Computed values

Calculations on CoAgCu2 (space group P2/m) with EAM (force field) (remark: without LO-TO splitting) yield an ω$_{max}$(Γ) of 255 1/cm.

With GGA-PBEsol, we obtain for RuZrSr$_2$O$_6$ (space group C2/m) (under uniaxial strain of +1.5% in the [100] direction) a calculated VBM–CBM gap of 0.00 eV.

Calculations on Pb$_2$ZrBa$_3$O$_9$ (space group P4/mmm) with r²SCAN yield a formation enthalpy of -2.47 eV per atom.

With PET-MAD-S 1.6+D3(BJ) (machine-learned potential), we obtain for Cs$_4$RbF$_3$Br$_2$ (space group P4/mmm) a mean atomic volume of 28.6 Å³ per atom.

Calculations on AlBN$_2$ (space group R3m) (under biaxial strain of +1% in the (0001) plane) with GGA-PBEsol yield a mean atomic volume of 8.3 Å³ per atom.

With MACE-MPA-0 (machine-learned potential), we obtain for TiSi$_2$O$_6$ (space group C222) (under biaxial strain of +0.75% in the (001) plane) a ΔE vs. the undeformed cell of 0.571 meV per atom and an average of the two in-plane principal stresses (tension taken as positive) of 0.772 GPa.

With r²SCAN+rVV10, we obtain for ReSr$_2$LiO$_6$ (space group P4/mmm) (P4/mmm ordering, 67% unlike pairs) a mean atomic volume of 12.0 Å³ per atom.

Calculations on Al$_2$Ga$_2$Sb$_3$As (space group R3m) (under biaxial strain of +1% in the (11$\bar{2}$0) plane) with HSE (remark: doubtful: it includes the strain energy of another functional's geometry) yield a ΔE vs. the undeformed cell of 7.548 meV per atom.

Calculations on W$_2$SSe$_3$ (space group P3m1) (under biaxial strain of -3.6% in the (0001) plane) with rev-vdW-DF2 yield an average electron effective mass of 0.40 m₀.

With GGA-PBE, we obtain for Pd$_6$Si$_2$Ge (space group P3) a calculated VBM–CBM gap of 0.00 eV.

Calculations on Al$_3$GaZn$_2$O$_8$ (space group Cm) with GGA-PBEsol yield a mean atomic volume of 10.1 Å³ per atom.

With r²SCAN+D3(BJ), we obtain for Sn$_4$Se$_5$S$_3$ (space group P3m1) (remark: doubtful: it includes the strain energy of another functional's geometry) a formation enthalpy of -0.49 eV per atom.

With WC, we obtain for K$_3$BrI$_2$ (space group P$\bar{3}$m1) a formation enthalpy of -1.83 eV per atom.

With PBE+D3(BJ), we obtain for FePSe3 (space group R-3) (-2.4% biaxial strain in the (0001) plane) (remark: doubtful) a mean atomic volume of 18.5 Å³ per atom. In experiments on unstrained FePSe3 (R3), the volume is 22.43 Å³/atom (diffraction).

Calculations on Ba3CdSb2O9 (space group P-3m1) with GGA-PBE yield a volumetric mass density of 6.756 g cm⁻³, an average nearest-neighbor distance ⟨d$_{NN}$⟩ of 2.206 angstrom, a cell length a of 5.940 angstrom, a c of 7.336 angstrom and an average distance from the Sb site to its 6 nearest neighbors of 2.030 angstrom.

Calculations on Ti$_4$TaHf$_3$Si$_8$ (space group Pm) with GGA-PBEsol (remark: doubtful: the average over energy may be far from the value at the Fermi level itself, and can even change the other way) yield a density of states within about 0.4 eV of the Fermi energy of 0.368 states/eV per atom.